Task: estimate the GGA-PBE result for rock-salt PbSe (Fm-3m).
Answer: shear modulus (Hill average) 27.22 GPa, Young's modulus (Hill average) 68.70 GPa, elastic constant C11 116.7 GPa, elastic constant C12 13.79 GPa, elastic constant C44 17.26 GPa and highest zone-centre vibration of the computed cell 83.70 cm⁻¹
Experiment gives it a shear modulus of 26.2 GPa (isotropic average of measured elastic constants), a Young's modulus of 65.2 GPa (300 K, from measured sound speeds, ultrasonic pulse-echo), a C11 of 117.8 GPa (cubic, single crystal, 298 K), a C12 of 19.7 GPa (rock salt, 77.4 K) and a C44 of 15.9 GPa (rock salt, 298 K).

Task: estimate the PET-OMAD-S (machine-learned potential) result for Cs3KH4 (Pm-3m).
Answer: shear modulus (Hill average) 7.82 GPa, Young's modulus (Hill average) 19.49 GPa, highest zone-centre vibration of the computed cell 641.4 cm⁻¹, Poisson's ratio (Hill average) 0.246, longitudinal speed of sound in a polycrystal 2.700 km/s and transverse speed of sound in a polycrystal 1.566 km/s

Q: What does PET-OMAD-S (machine-learned potential) give for ZnPb₂Te₃ (P3̄m1, no. 164)?
A: The shear modulus (Hill average) is 12.22 GPa, the Young's modulus (Hill average) is 33.61 GPa, the elastic constant C11 is 55.13 GPa, the elastic constant C12 is 41.63 GPa, the elastic constant C13 is 34.37 GPa and the elastic constant C33 is 76.18 GPa.

Q: What does GGA-PBEsol give for hexagonal diamond Sn (P63/mmc)?
A: The shear modulus (Hill average) is 22.79 GPa, the Young's modulus (Hill average) is 57.95 GPa, the elastic constant C11 is 75.79 GPa, the elastic constant C12 is 29.25 GPa, the elastic constant C13 is 20.64 GPa and the elastic constant C33 is 87.94 GPa.
In experiments on Sn (I41/amd), the shear modulus is 19 GPa (single crystal). In experiments on Sn (tetragonal, I41/amd), the Young's modulus is 54.3 GPa (polycrystal).

Q: What does PET-MAD-S 1.6 (machine-learned potential) give for HfTiN2 (P4/nmm)?
A: The shear modulus (Hill average) is 138.9 GPa, the Young's modulus (Hill average) is 346.4 GPa, the elastic constant C11 is 424.9 GPa, the elastic constant C12 is 204.4 GPa, the elastic constant C13 is 88.41 GPa and the elastic constant C33 is 447.5 GPa.

Task: estimate the GGA-PBEsol result for ordered PbTe₀.₅S₀.₅ (P4/mmm, no. 123).
Answer: shear modulus (Hill average) 28.57 GPa, Young's modulus (Hill average) 72.38 GPa, Poisson's ratio (Hill average) 0.267, longitudinal speed of sound in a polycrystal 3.346 km/s, transverse speed of sound in a polycrystal 1.888 km/s and elastic Debye temperature 201.8 K

Task: estimate the SevenNet-0 (machine-learned potential) result for TaSiC₂ (P4̄m2, no. 115).
Answer: shear modulus (Hill average) 50.49 GPa, Young's modulus (Hill average) 136.5 GPa, elastic constant C11 266.2 GPa, elastic constant C12 63.29 GPa, elastic constant C13 129.2 GPa and elastic constant C33 209.6 GPa

Q: What does PET-OMAD-S (machine-learned potential) give for HfZrSi2O8 (I-4m2)?
A: The shear modulus (Hill average) is 103.6 GPa, the Young's modulus (Hill average) is 268.3 GPa, the highest zone-centre vibration of the computed cell is 993.3 cm⁻¹, the energy of mixing from HfSiO4 and ZrSiO4 in the I41/amd structure is 0.345 meV/atom, the Poisson's ratio (Hill average) is 0.294 and the longitudinal speed of sound in a polycrystal is 7.824 km/s.

Task: estimate the rev-vdW-DF2 result for w-BN (P63mc).
Answer: shear modulus (Hill average) 384.2 GPa, Young's modulus (Hill average) 859.0 GPa, elastic constant C11 931.0 GPa, elastic constant C12 131.9 GPa and elastic constant C13 56.52 GPa
Experimentally, BN (cubic, F-43m) has a shear modulus of 405 GPa (polycrystal, 298 K). Experimentally, BN (hexagonal, P63/mmc) has a Young's modulus of 84 GPa (ceramic, hot-pressed, parallel direction).

Q: What does PET-MAD-S 1.6 (machine-learned potential) give for hexagonal VB₂?
A: The shear modulus (Hill average) is 239.6 GPa, the Young's modulus (Hill average) is 540.5 GPa, the elastic constant C11 is 622.0 GPa, the elastic constant C12 is 106.0 GPa, the elastic constant C13 is 55.69 GPa and the elastic constant C33 is 517.4 GPa.
As measured, VB2 (P6/mmm) has a Young's modulus of 510 GPa.

Task: estimate the GGA-PBEsol result for BaS₃ (P4̄2₁m, no. 113).
Answer: shear modulus (Hill average) 25.56 GPa, Young's modulus (Hill average) 63.51 GPa, elastic constant C11 66.31 GPa, elastic constant C12 36.80 GPa and elastic constant C13 24.83 GPa

Q: What does MACE-MPA-0 (machine-learned potential) give for SnBiAu₂ (P6̄m2, no. 187)?
A: The shear modulus (Hill average) is 12.24 GPa, the Young's modulus (Hill average) is 34.62 GPa, the elastic constant C11 is 81.15 GPa, the elastic constant C12 is 65.04 GPa, the elastic constant C13 is 56.60 GPa and the elastic constant C33 is 88.81 GPa.

Task: estimate the MACE-MPA-0 (machine-learned potential) result for RuIrGeTi (P4mm) (remark: doubtful: the cell is unstable against strain in DFT).
Answer: shear modulus (Hill average) 52.73 GPa, Young's modulus (Hill average) 146.8 GPa, elastic constant C11 242.5 GPa, elastic constant C12 219.6 GPa, elastic constant C13 189.1 GPa and elastic constant C33 393.4 GPa

Task: estimate the GGA-PBE result for perovskite MgKF₃ (Pm3̄m, no. 221).
Answer: shear modulus (Hill average) 43.13 GPa, Young's modulus (Hill average) 106.4 GPa, elastic constant C11 122.6 GPa, elastic constant C12 38.70 GPa and elastic constant C44 43.95 GPa
Measurements on it find a shear modulus of 48.9 GPa (298 K, ultrasonic pulse superposition), a C11 of 138.5 GPa (298 K, ultrasonic pulse superposition), a C12 of 43.6 GPa and a C44 of 50 GPa (298 K, ultrasonic pulse superposition).

Q: What does vdW-DF-C09 give for antifluorite K₂Se?
A: The shear modulus (Hill average) is 8.21 GPa, the Young's modulus (Hill average) is 21.52 GPa, the elastic constant C11 is 32.07 GPa, the elastic constant C12 is 12.41 GPa and the elastic constant C44 is 7.27 GPa.

Q: What does GGA-PBEsol give for ordered Si₀.₅Ge₀.₅ (R3̄m, no. 166)?
A: The shear modulus (Hill average) is 56.15 GPa, the Young's modulus (Hill average) is 136.9 GPa, the elastic constant C11 is 163.9 GPa, the elastic constant C12 is 44.97 GPa and the elastic constant C13 is 35.55 GPa.